Lu2HfO5 (#9) was studied in HSE06 hybrid DFT, where its theoretical lowest direct bandgap equals 6.26 eV.

Within r2SCAN meta-GGA, LiBO2 (lithium metaborate) (#36) is found to have a theoretical energy gap of 5.8 eV. Experimentally, LiBO2 (P21/c) has an optical gap of 7.56 eV (vacuum-UV transmission cutoff).

Na2NiTiO4 (#51) (element: Na) was studied in r²SCAN+U, where its theoretical bandgap after full sodium extraction equals 0.78 eV.

Within HSE06 hybrid DFT, CaGa2O(BO3)2 (#155) is found to have a volume per atom of 14 Å^3/atom.

Within HSE06 hybrid DFT, CsLuOF2 (#194) (non-spin-polarized) is found to have a theoretical energy gap of 5.7 eV.

Mn5As2Se2 (#156) was studied in r²SCAN+rVV10 (remark: the magnetic order is undecided), where its maximum local magnetic moment equals 4.25 Bohr magnetons, its magnetic polarization J equals 0.00 T and its magnetic energy difference ΔE = E_other − E_FM (lowest-energy other order) equals -236 meV per magnetic atom.

YRhAl (#62) was studied in DFT (PBE), where its ρ equals 6.27 g/cm3, its energy above the convex hull of competing phases equals -78 meV/atom, its cohesive energy E_c equals 5.36 eV/atom and its electronic density of states at the Fermi level N(E_F) equals 0.61 per eV per atom.

Within r2SCAN meta-GGA, Be2TcN3 (Cm) is found to have a heat of formation of -0.6 eV/atom.

Ni3I2O12 (#147) was studied in r2SCAN meta-GGA, where its heat of formation equals -0.5 eV/atom.

Within r2SCAN meta-GGA, Cs2TiW3O12 (#166) is found to have a volume per atom of 15 Å^3/atom.

Within r2SCAN meta-GGA, LaNpF6 (#38) is found to have a ρ of 7.50 g/cm3, an energy above the convex hull of competing phases of 47 meV/atom and a cohesive energy E_c of 6.01 eV/atom.

Mg2TaN3 (#36) was studied in HSE06 hybrid DFT, where its theoretical lowest direct bandgap equals 4.33 eV.

BaBiAlS4 (#14) (compare: mixture) was studied in DFT (PBE), where its PBE-optimized volume equals 27.71 Å^3/atom and its formation energy (DFT-PBE) equals -1.173 eV/atom.

(H3O)2NaAl3F12 (#166) was studied in r²SCAN+rVV10, where its ρ equals 2.41 g/cm3, its energy above the convex hull of competing phases equals 5 meV/atom and its cohesive energy E_c equals 4.56 eV/atom.

Within r2SCAN meta-GGA, ZrFe3Co2 (Imm2) is found to have a ρ of 7.88 g/cm3, an energy above the convex hull of competing phases of 71 meV/atom, a cohesive energy E_c of 5.01 eV/atom and an electronic density of states at the Fermi level N(E_F) of 0.69 per eV per atom.

BaPdS2 (Cmcm) was studied in HSE06 hybrid DFT, where its theoretical energy gap equals 1.3 eV.